* CaAg (Cmcm), +0.5% equibiaxial strain in (001): PBE+D3 density of states within about 0.2 eV of the Fermi energy 0.587 states/eV per atom, avg. Fermi velocity vF 5.559 10⁵ m/s
* K2TaSbO6 (P4/mmm): DFT-PBE bulk modulus B0 164 GPa
* lautite (CuAsS) (Pnma), -0.5% biaxial strain in the (010) plane: PET-OMAD-S (machine-learned potential) average volume per atom 18.8 A^3/atom; vs experiment: unstrained CuAsS (Pnma): volume = 19.35 Å³/atom (298 K, diffraction)
* Sr2ZrRuO6 (Pmna): DFT-PBE magnetic moment 0.20 μ_B/atom
* Pb3HfTi2O9 (Cmmm): DFT-r2SCAN calculated band-gap energy 2.48 eV
* Na3TaNb2O9 (Cm): SevenNet-0 (machine-learned potential) (remark: doubtful) wavenumber of the lowest-lying optical phonon at the Brillouin zone centre (negative if imaginary) 87.92 cm-1
* LaSc2BO6 (R32): SevenNet-l3i5 (machine-learned potential) average volume per atom 12.1 A^3/atom
* NiCdZn2 (P4/mmm): PET-OMat-S (machine-learned potential) Voigt–Reuss–Hill shear modulus 22.91 GPa, E_VRH 62.71 GPa, c11 112.4 GPa, c12 70.26 GPa, c13 73.27 GPa, c33 77.84 GPa
* Sn2Ge5Si (R3m): MACE-MPA-0 (machine-learned potential) average volume per atom 25.7 A^3/atom
* In2TeSe (Cm), ordered Cm structure with 56% unlike-atom pairs: PBE+D3(BJ) formation energy -0.36 eV/atom
* FeTaS4 (P-6m2), +3% equibiaxial strain in (0001): PBE+D3(BJ) average volume per atom 18.1 A^3/atom
* NaZnCO3F (P-6m2), at 4 GPa: mBJ electron effective mass m* 0.56 m₀
* PdCo3GeSi3 (Pm): SevenNet-l3i5 (machine-learned potential) (remark: without LO-TO splitting) top zone-centre optical mode 419 cm-1
* CdHgZnS3 (P3m1): PET-OMat-S (machine-learned potential) average volume per atom 24.4 A^3/atom
* lead-tin yellow type I (Pb2SnO4) (P4_2/mbc): DFT-PBE lattice parameter a 8.924 Å, cell parameter along the c axis 6.481 Å, calculated density 7.685 g/cm3, average distance from each atom to its closest neighbor 2.142 Å, minimum first-shell distance around Pb 2.236 Å, longest center-to-vertex distance in the Pb coordination polyhedron 2.359 Å; vs experiment: a = 8.738, c = 6.313 Å (tetragonal)
* InB5N3As3 (Cm): GFN1-xTB (tight binding) average volume per atom 11.8 A^3/atom
* TaNb2CN2 (P-6m2): MACE-MPA-0 (machine-learned potential) formation energy -0.73 eV/atom
* Ba2RuTaO6 (P4/mmm): DFT-PBEsol formation energy -2.54 eV/atom
* TiS2 (P-3m1): rev-vdW-DF2 wavenumber of the lowest-lying optical phonon at the Brillouin zone centre (negative if imaginary) 152.1 cm-1
* HfTiO4 (P2_12_12): DFT-r2SCAN calculated minimum direct band gap 3.130 eV
* CdZnSSe (Pmm2), +1% equibiaxial strain in (010): DFT-PBE wavenumber of the lowest-lying optical phonon at the Brillouin zone centre (negative if imaginary) 61.21 cm-1
* epsilon-Ag3Sn (Pmmn), -1.6% axial strain in the [001] direction: DFT-PBE density of states within about 0.2 eV of the Fermi energy 0.275 states/eV per atom, strain energy 0.670 meV per atom, uniaxial stress (tension positive) -0.886 GPa
* Ru11Rh (Amm2), -2.4% biaxial strain in the (010) plane: r²SCAN+D3(BJ) average volume per atom 13.0 A^3/atom
* SnPbSSe, sheet: DFT-PBEsol formation energy -0.41 eV/atom